DFT results

Ag3Al (Pmmn) by r2SCAN → V/N 16.6 Å³/atom
Co3Ge2Mo3Si2 (Pm) by PBEsol → V/N 13.7 Å³/atom
GaInPSb (Pmc21) by PET-MAD-S 1.6+D3(BJ) (machine-learned potential) → V/N 26.6 Å³/atom
NdCo2Ge2 (I4/mmm) by PBEsol (remark: not the ground state) → V/N 15.9 Å³/atom
AlGaP2 (P-4m2) by PBE → V/N 20.9 Å³/atom
cubic barium stannate by PBEsol → V/N 14.0 Å³/atom [experiment: volume = 13.87 Å³/atom (diffraction)]
K8O12Si3Sn (Pm) by r2SCAN (remark: doubtful) → V/N 14.9 Å³/atom
ReS2Se2W (Pm) by PBE+D3(BJ) → V/N 18.4 Å³/atom